Simulation summary

Compound & Symmetry & System & experiment & Functional & Remark & Result \\
\hline
TeSe3O & P1 & - & - & TASK & - & directionally averaged hole effective mass (harmonic mean) 0.811 mₑ \\
Ba1 O6 Pb1 Ru2 & P3m1 & - & - & TPSS & doubtful: it includes the strain energy of another functional's geometry & ΔE$_{f}$ -1.4 eV per atom \\
In1 S1 & P$\bar{3}$m1 & - & - & r2SCAN+D3(BJ) & - & bulk modulus B$_{0}$ 30 GPa \\
defect chalcopyrite MnGa$_{2}$Se$_{4}$ & - & +1% uniaxial strain parallel to [001] & unstrained MnGa2Se4 (I-4): volume 24.76 Å³/atom (diffraction) & N12 & - & atomic volume 24 Å3/atom \\
Co3 Fe1 Ge1 & Cmcm & P = 6 GPa & - & r2SCAN+rVV10 & - & magnetic moment per atom 1.5 Bohr magnetons per atom \\
Al2 As1 B1 N2 & P3m1 & - & - & r2SCAN meta-GGA & - & atomic volume 12 Å3/atom \\
Co3 Mo2 Si4 & Imm2 & +3.6% isotropic strain within the (001) plane & - & r2SCAN meta-GGA & - & longest Mo–neighbour distance in the first coordination sphere 2.423 angstrom; ε$_{zz}$ (z normal to the (001) plane) -2.776 % \\
C1 Se2 Ta1 V1 & P3m1 & - & - & HSE06+D3(BJ) & without LO-TO splitting & highest-frequency Γ mode without LO–TO splitting 632 1/cm \\